- Mg2Mn2SeTe3 (space group P-4m2), on the lattice of Mg2Zn2SeTe3: PBEsol+DMFT calculated band-gap energy 2.46 eV
- Cr1 O7 P2 Zn1 (space group P1): hybrid DFT (HSE06) calculated band-gap energy 3.85 eV
- Rb1 S2 Y1 (space group P63/mmc): rev-vdW-DF2 calculated band-gap energy 2.25 eV; vs measured: Rb1 S2 Y1 (R-3m): band gap 4.04 eV (doped, band edge in photoluminescence excitation)
- Cd4 Hg1 Se2 Te3 (space group R3m): PBE0+SOC calculated band-gap energy 1.00 eV
- BaSr3Mg2AsP3 (space group Cm): DFT (r2SCAN) calculated band-gap energy 1.47 eV
- Sr2HfSe4 (space group Pbam), on the lattice of Sr2HfS4: hybrid DFT (HSE06) calculated band-gap energy 1.55 eV
- As1 Cu2 (space group Immm): hybrid DFT (HSE06) calculated band-gap energy 0.00 eV
- Li6 S2 Se1 (space group I4/mmm), biaxially strained by +0.75% in the (001) plane: MN12-SX calculated band-gap energy 3.97 eV